Benchmark for C26H12F2N2O4 (P21/c)

### Volume
| source | value | notes |
|---|---|---|
| r²SCAN+D3(BJ)-ATM | 10.18 Å³/atom | calculated |
| HSE06+D3 | 10.35 Å³/atom | calculated |
| r²SCAN+D3(BJ) | 10.06 Å³/atom | calculated |
| measured | 10.64 Å³/atom | 295 K, diffraction |